When In2Cu (P4/mmm) (at 20 GPa) is calculated with PBEsol, the ρ$_{calc}$ is 9.456 g/cm³, the nearest-neighbor distance averaged over all atoms is 2.557 Å and the smallest separation between any copper atom and another atom is 2.557 Å.

We ran PBE on tetragonal NaCuO (No. 123) and found that its ρ$_{calc}$ is 3.855 g/cm³, its nearest-neighbor distance averaged over all atoms is 2.034 Å, its a is 3.484 Å, its unit-cell parameter c is 3.639 Å and its mean distance between the sodium site and the 2 closest atoms is 2.464 Å.

We ran PBE+D3(BJ) on trigonal VPbSSe$_3$ (No. 156) and found that its ρ$_{calc}$ is 6.598 g/cm³, its nearest-neighbor distance averaged over all atoms is 2.623 Å, its a is 3.679 Å, its unit-cell parameter c is 11.32 Å and its mean distance between the lead site and the 6 closest atoms is 2.717 Å.

When rhombohedral LaYSc$_2$O$_6$ (No. 155) is calculated with PBEsol, the ρ$_{calc}$ is 5.412 g/cm³, the nearest-neighbor distance averaged over all atoms is 2.112 Å, the a is 5.677 Å, the unit-cell parameter c is 13.64 Å and the mean distance between the scandium site and the 6 closest atoms is 2.079 Å.

We ran PBE+D3(BJ) on trigonal AgAuBr$_2$ (No. 156) and found that its ρ$_{calc}$ is 7.312 g/cm³, its nearest-neighbor distance averaged over all atoms is 2.755 Å, its a is 4.210 Å, its unit-cell parameter c is 13.75 Å and its mean distance between the bromine site and the 4 closest atoms is 2.776 Å.

When rhombohedral Y$_3$LaO$_6$ (No. 146) is calculated with PBE, the ρ$_{calc}$ is 5.424 g/cm³, the nearest-neighbor distance averaged over all atoms is 2.257 Å, the a is 5.903 Å, the unit-cell parameter c is 15.27 Å and the mean distance between the lanthanum site and the 6 closest atoms is 2.472 Å.

In experiments on CoCl2 (R-3m), the density is 3.37 g/cm³ (298 K). When trigonal CoCl$_2$ (No. 164) is calculated with rVV10, the ρ$_{calc}$ is 3.474 g/cm³, the nearest-neighbor distance averaged over all atoms is 2.455 Å, the a is 3.563 Å, the unit-cell parameter c is 5.643 Å and the mean distance between the cobalt site and the 6 closest atoms is 2.455 Å.

We ran PBEsol on orthorhombic VFe$_4$ (No. 69) and found that its ρ$_{calc}$ is 8.174 g/cm³, its nearest-neighbor distance averaged over all atoms is 2.423 Å, its a is 2.855 Å, its unit-cell parameter b is 3.948 Å, its unit-cell parameter c is 19.78 Å and its mean distance between the vanadium site and the 8 closest atoms is 2.449 Å.

We ran rVV10 on hexagonal TiMo$_3$S$_8$ (No. 187) and found that its ρ$_{calc}$ is 4.364 g/cm³, its nearest-neighbor distance averaged over all atoms is 2.439 Å, its a is 3.250 Å, its unit-cell parameter c is 24.63 Å and its mean distance between the sulfur site and the 3 closest atoms is 2.439 Å.

When trigonal ordered Cd$_{0.125}$Mg$_{0.875}$S$_{0.75}$Te$_{0.25}$ (No. 156) is calculated with PBEsol, the ρ$_{calc}$ is 3.009 g/cm³, the nearest-neighbor distance averaged over all atoms is 2.490 Å, the a is 4.147 Å, the unit-cell parameter c is 27.06 Å and the mean distance between the magnesium site and the 4 closest atoms is 2.546 Å.

In the lab, MgSiO3 (Pnma) shows a density of 4.1 g/cm³ (bridgmanite, GdFeO3-type perovskite) and a = 4.776, b = 4.928, c = 6.897 Å (orthorhombic distorted perovskite, single crystal, 300 K, single-crystal XRD in DAC, on the paper's own axes). We ran PBEsol on bridgmanite (MgSiO$_3$) (No. 62) and found that its ρ$_{calc}$ is 4.072 g/cm³, its nearest-neighbor distance averaged over all atoms is 1.839 Å, its a is 4.944 Å, its unit-cell parameter b is 6.917 Å, its unit-cell parameter c is 4.789 Å and its mean distance between the silicon site and the 6 closest atoms is 1.800 Å.

When hexagonal ordered La$_5$Ge$_{1.5}$Si$_{1.5}$ (No. 189) is calculated with PBE, the ρ$_{calc}$ is 5.805 g/cm³, the nearest-neighbor distance averaged over all atoms is 3.127 Å, the a is 8.997 Å, the unit-cell parameter c is 6.902 Å and the average distance from the La site to its first coordination shell is 3.444 Å.

When PbSnCSe (R3m) is calculated with rev-vdW-DF2, the ρ$_{calc}$ is 6.686 g/cm³, the nearest-neighbor distance averaged over all atoms is 2.465 Å, the a is 3.700 Å, the unit-cell parameter c is 26.20 Å and the mean distance between the selenium site and the 4 closest atoms is 2.859 Å.

When ZrHfO4 (P-4m2) is calculated with PBE, the ρ$_{calc}$ is 8.074 g/cm³, the nearest-neighbor distance averaged over all atoms is 2.076 Å, the a is 3.612 Å, the unit-cell parameter c is 5.262 Å and the mean distance between the hafnium site and the 4 closest atoms is 2.073 Å.

When Eu3CoO4 (Pm-3m) is calculated with PBE, the ρ$_{calc}$ is 8.110 g/cm³, the nearest-neighbor distance averaged over all atoms is 2.456 Å, the a is 4.912 Å and the mean distance between the cobalt site and the 6 closest atoms is 2.456 Å.

When tetragonal ordered Zr$_{0.5}$Ti$_{0.5}$Ge (No. 123) is calculated with PBE, the ρ$_{calc}$ is 6.147 g/cm³, the nearest-neighbor distance averaged over all atoms is 2.676 Å, the a is 3.788 Å, the unit-cell parameter c is 5.352 Å and the smallest separation between any titanium atom and another atom is 2.676 Å.

When LuS (P63mc) is calculated with PBEsol, the ρ$_{calc}$ is 6.859 g/cm³, the nearest-neighbor distance averaged over all atoms is 2.551 Å, the a is 3.899 Å, the unit-cell parameter c is 7.614 Å and the smallest separation between any lutetium atom and another atom is 2.551 Å.

We ran LDA on orthorhombic ordered Ga$_{0.5}$Al$_{0.5}$N (No. 26) and found that its ρ$_{calc}$ is 4.846 g/cm³, its nearest-neighbor distance averaged over all atoms is 1.897 Å, its a is 3.124 Å, its unit-cell parameter b is 10.82 Å and its unit-cell parameter c is 5.056 Å.

In the lab, ScP (Fm-3m) shows a density of 3.365 g/cm³ (NaCl type, powder, x-ray density) and a = 5.312 Å (NaCl type). When rock-salt ScP (Fm-3m) is calculated with PBEsol, the ρ$_{calc}$ is 3.478 g/cm³, the nearest-neighbor distance averaged over all atoms is 2.627 Å, the a is 5.254 Å and the mean distance between the phosphorus site and the 6 closest atoms is 2.627 Å.

When cubic ordered AlP$_{0.5}$As$_{0.5}$ (No. 198) is calculated with PBE, the ρ$_{calc}$ is 3.269 g/cm³, the nearest-neighbor distance averaged over all atoms is 2.384 Å, the a is 6.874 Å and the mean distance between the aluminum site and the 4 closest atoms is 2.457 Å.

We ran PBEsol on MgCdZnO3 (P-3m1) (P-3m1 order with 33% unlike pairs) and found that its ρ$_{calc}$ is 6.480 g/cm³, its nearest-neighbor distance averaged over all atoms is 2.166 Å, its a is 3.099 Å and its unit-cell parameter c is 15.41 Å.

When monoclinic TiSi$_3$O$_8$ (No. 5) is calculated with PBE, the ρ$_{calc}$ is 2.049 g/cm³, the nearest-neighbor distance averaged over all atoms is 1.643 Å, the a is 7.426 Å, the unit-cell parameter b is 7.610 Å, the unit-cell parameter c is 7.462 Å and the ∠(a, c) of the conventional cell is 90.01 °.

When Mo2S3Te (Pmn21) is calculated with PBE+D3(BJ), the ρ$_{calc}$ is 6.042 g/cm³, the nearest-neighbor distance averaged over all atoms is 2.451 Å, the a is 3.235 Å, the unit-cell parameter b is 5.565 Å, the unit-cell parameter c is 12.69 Å and the mean distance between the molybdenum site and the 6 closest atoms is 2.482 Å.

We ran PBEsol on trigonal ZrHf$_3$C$_3$Sn (No. 156) (under 6 GPa pressure) and found that its ρ$_{calc}$ is 9.910 g/cm³, its nearest-neighbor distance averaged over all atoms is 2.230 Å and its mean distance between the zirconium site and the 4 closest atoms is 2.721 Å.

When CsH (Fm-3m) is measured, the density is 3.42 g/cm³ (cubic, 298 K) and a = 6.38 Å (NaCl type (B1)). When rock-salt CsH (Fm-3m) is calculated with PBEsol, the ρ$_{calc}$ is 3.642 g/cm³, the nearest-neighbor distance averaged over all atoms is 3.125 Å, the a is 6.251 Å and the mean distance between the cesium site and the 6 closest atoms is 3.125 Å.

We ran PBE on trigonal CaCd$_2$ZnO$_4$ (No. 156) and found that its ρ$_{calc}$ is 5.102 g/cm³, its nearest-neighbor distance averaged over all atoms is 2.141 Å, its a is 3.595 Å, its unit-cell parameter c is 11.46 Å and its mean distance between the calcium site and the 4 closest atoms is 2.218 Å.

When monoclinic CuCdS$_2$ (No. 12) is calculated with PBEsol, the ρ$_{calc}$ is 5.385 g/cm³, the nearest-neighbor distance averaged over all atoms is 2.365 Å, the a is 7.212 Å, the unit-cell parameter b is 3.448 Å, the unit-cell parameter c is 6.315 Å and the ∠(a, c) of the conventional cell is 109.5 °.

When cubic La$_3$AlGe (No. 221) is calculated with PBE, the ρ$_{calc}$ is 4.574 g/cm³, the nearest-neighbor distance averaged over all atoms is 3.099 Å, the a is 5.723 Å and the mean distance between the germanium site and the 6 closest atoms is 2.862 Å.

When tetragonal BaZr$_3$O$_6$ (No. 123) is calculated with PBEsol, the ρ$_{calc}$ is 6.062 g/cm³, the nearest-neighbor distance averaged over all atoms is 2.198 Å, the a is 4.120 Å, the unit-cell parameter c is 8.182 Å and the average distance from the Zr site to its first coordination shell is 2.434 Å.

Experimentally, BaFI (P4/nmm) has a = 4.66 Å (PbFCl type). Experimentally, BaFI (P4/nmm) has a density of 5.45 g/cm³ (Eu-doped). When matlockite-type BaFI (P4/nmm) is calculated with PBEsol, the ρ$_{calc}$ is 5.652 g/cm³, the nearest-neighbor distance averaged over all atoms is 2.957 Å, the a is 4.596 Å, the unit-cell parameter c is 7.880 Å and the mean distance between the iodine site and the 9 closest atoms is 3.593 Å.

In experiments on MnBi (hexagonal, P63/mmc), the density is 8.8 g/cm³. When hexagonal MnBi (No. 194) (alternating spin-up and spin-down (10$\bar{1}$0) planes) is calculated with PBE, the ρ$_{calc}$ is 9.691 g/cm³ and the nearest-neighbor distance averaged over all atoms is 2.842 Å.

We ran PBEsol on tetragonal ordered Ga$_{0.75}$Al$_{0.25}$P (No. 115) and found that its ρ$_{calc}$ is 3.700 g/cm³, its nearest-neighbor distance averaged over all atoms is 2.358 Å, its a is 3.853 Å, its unit-cell parameter c is 10.88 Å and its mean distance between the phosphorus site and the 4 closest atoms is 2.358 Å.